Simulation summary

At the r2SCAN+U level, tetragonal CsBa2Co2F11 [I4/mmm] shows a V/N of 17 Å³/atom.

At the DFT-HSE06 level, rhombohedral PbMgO3 [R3c] shows a V/N of 12 Å³/atom.

According to r2SCAN+rVV10, orthorhombic ZnBe2S3 [Cmc21] has a V/N of 16 Å³/atom.

According to r2SCAN+rVV10, Sc10In3Te3 [P-62m] has a V/N of 23 Å³/atom.

According to DFT-HSE06, monoclinic Zr2ON2 [C2/m] has a V/N of 12 Å³/atom.

According to DFT-r2SCAN, triclinic Ba18Sr35CdO54 [P1] has a V/N of 18 Å³/atom.

At the DFT-r2SCAN level, monoclinic Ni3PdSi4 [P21/m] shows a V/N of 13 Å³/atom.

According to DFT-r2SCAN, RbYTe2 [P63/mmc] has a V/N of 38 Å³/atom.

At the DFT-r2SCAN level, trigonal Zr12(CN)C7N4 [P3m1] (no spin) shows a V/N of 13 Å³/atom.

At the DFT-r2SCAN level, monoclinic LaCu2O4 [C2/c] shows a V/N of 12 Å³/atom.

According to DFT-r2SCAN, Ag2IrO4 [P2/m] has a V/N of 17 Å³/atom.

According to DFT-r2SCAN, orthorhombic CsBaPS4 [Pnma] has a V/N of 29 Å³/atom.

At the r2SCAN+rVV10 level, triclinic K4Bi2O5 [P-1] shows a V/N of 20 Å³/atom.

At the DFT-r2SCAN level, cubic HoPt3 [Pm-3m] shows a V/N of 17 Å³/atom. Measurements on it find a volume of 16.71 Å³/atom (diffraction).

At the DFT-r2SCAN level, orthorhombic LaInS3 [Pnma] shows a V/N of 22 Å³/atom.

According to r2SCAN+rVV10, Hg3ZnTe4 [I-42m] has a V/N of 33 Å³/atom.

At the r2SCANh level, monoclinic Zn4ZrTi5O16 [Cm] shows a V/N of 11 Å³/atom.

According to DFT-r2SCAN, cubic TaMnIr2 [Fm-3m] has a V/N of 15 Å³/atom.

According to r2SCAN+U, Li12Fe3Sn(HPO4)4(PO4)4 [P-1] has a V/N of 10 Å³/atom.

At the r2SCAN+rVV10 level, V3Ni [Pm-3n] shows a V/N of 12 Å³/atom.

According to DFT-HSE06, Sr2BiVO6 [Cmc21] has a V/N of 17 Å³/atom.

According to DFT-r2SCAN, trigonal LiNi2S2 [P-3m1] has a V/N of 14 Å³/atom.

At the DFT-r2SCAN level, Ru5Ir7 [Cm] shows a V/N of 14 Å³/atom.

At the DFT-PBEsol level, tetragonal Ta11Ru4 [P42/mnm] shows a V/N of 17 Å³/atom.